[PBE] AuAsO3 [C2/c]: volume = 22 Å³/atom
[LDA] CoNiAl2 [P4/mmm] (remark: doubtful): volume = 11 Å³/atom
[EAM (force field)] L12 AgAu3: volume = 17 Å³/atom
[PET-OMat-S (machine-learned potential)] β-CsCl: volume = 44 Å³/atom; vs observed: volume = 43.24 Å³/atom (diffraction)
[PBE] NaLaO2 [I41/amd]: volume = 17 Å³/atom
[optB88-vdW] TaWS4 [Cm]: volume = 19 Å³/atom
[LDA] galena (PbS) [Fm-3m]: volume = 25 Å³/atom; vs observed: volume = 26.15 Å³/atom (diffraction)
[PBEsol] SnGe3 [P3m1]: volume = 26 Å³/atom
[PET-OMAD-S (machine-learned potential)] PbSi2Ge3 [F222]: volume = 24 Å³/atom
[EAM (force field)] CoPdNi [I4mm]: volume = 12 Å³/atom
[PBE] In2H2ClF3 [Fmmm]: volume = 19 Å³/atom
[PBEsol] WNbVMoO10 [Pmm2]: volume = 13 Å³/atom